Computed values

Compound & Space group & Case & Method & Result & observed \\
\hline
CrB-type ZrPt & - & - & r²SCAN & net magnetic moment 0.0 μB per atom & - \\
terbium iridium silicide (TbIr₂Si₂) & #129 & (101) slab & r²SCAN & surface energy 1.9 J/m² & - \\
NiAs-type IrSn & - & - & r²SCAN & shear modulus 63 GPa; Young's modulus 169 GPa & - \\
Sr₂CuScO₃Se & #129 & - & r²SCAN & theoretical band gap 2.0 eV & band gap 2.95 eV (powder, diffuse reflectance) \\
Y5Ge3 & P63/mcm & - & r2SCAN+rVV10 & theoretical band gap 0.0 eV & band gap 0 eV (metallic, no gap) \\
Sr₃ONF & #44 & - & r²SCAN & volume 18 Å³ per atom & - \\
Bi₂Ge₂O₇ & #122 & - & r²SCAN & net magnetic moment 0.0 μB per atom & - \\
Zn₂GaPN₄ & #31 & - & r²SCAN & formation energy -0.6 eV per atom & - \\
Na-Ir-Au-Sn compound Na₃IrAu₂Sn₃ & #189 & (30-31) slab & r²SCAN & surface energy 0.7 J/m² & - \\
lead molybdenum oxide (Pb₂MoO₅) & #12 & - & r²SCAN & volume 17 Å³ per atom & volume 16.98 Å³/atom (diffraction) \\
CoNi8 & I4/mmm & - & r²SCAN & net magnetic moment 0.9 μB per atom & - \\
CuCd2GaS4 & P2 & start: HSE06 & G0W0@HSE06 & least direct gap by G0W0 from HSE06 1.31 eV; excess of the least direct gap over the band gap by G0W0 from HSE06 0.00 eV & - \\